Computed values

When Fe7Ni5 (space group P4/mmm) is calculated with r2SCAN, the magnetic moment is 1.92 μB per atom.
When FeAgF₅ (space group C2/c, monoclinic) is calculated with r2SCANh, the site magnetic moment (max.) is 4.01 μ_B, the magnetisation μ0M is 0.00 T and the energy gain of the FM state over the most stable alternative spin configuration is -135 meV per magnetic atom.
We ran r2SCAN+rVV10 on Na₂Cs₂B₁₀O₁₇ (space group C2/c, monoclinic) and found that its mean atomic volume is 11.9 Å^3/atom. Experimentally, it has a volume of 12.22 Å³/atom (diffraction).
We ran G0W0@r2SCAN (with r2SCAN's spin-orbit coupling added) on Cd4ZnTe5 (space group R3m) and found that its calculated lowest direct energy gap at the G0W0 level including spin–orbit interaction is 1.52 eV and its smallest vertical gap minus band gap by single-shot GW including spin-orbit effects is 0.00 eV.
When Zr3Cr2Ga6 (space group Pmmn) is calculated with r2SCAN, the ρ_calc is 7.02 g/cc, the signed distance to the hull of all other phases (positive above) is 27 meV/atom, the energy of cohesion is 4.23 eV/atom and the total density of states (TDOS) at EF is 0.51 per eV per atom.
When Ca₂Se₃O₈ (space group P-1, triclinic) is calculated with r2SCAN, the K0 is 40 GPa.
We ran r2SCAN on BaGe₇P₁₂ (space group R-3, rhombohedral) and found that its ρ_calc is 3.60 g/cc, its signed distance to the hull of all other phases (positive above) is 369 meV/atom and its energy of cohesion is 3.34 eV/atom.
When Cr₅AgS₈ (space group Cm, monoclinic) is calculated with r2SCAN, the shear modulus is 32.4 GPa and the elastic modulus (E) is 80 GPa.
When the (131) surface of ThWB4 (space group Cmmm) is calculated with r2SCAN, the workfunction is 3.73 eV.
When AlFeMn (space group P6₃/mmc, hexagonal) is calculated with r2SCAN, the mean atomic volume is 13.3 Å^3/atom.
When Hf2TlC (space group P63/mmc) is calculated with the RPA on the bulk modulus (on r2SCAN's orbitals), the B_RPA is 142 GPa.
When a (110)-oriented ordered ZnTe₀.₅Se₀.₅ surface (space group P-4m2, tetragonal) is calculated with r2SCAN, the specific surface energy is 0.46 J m-2.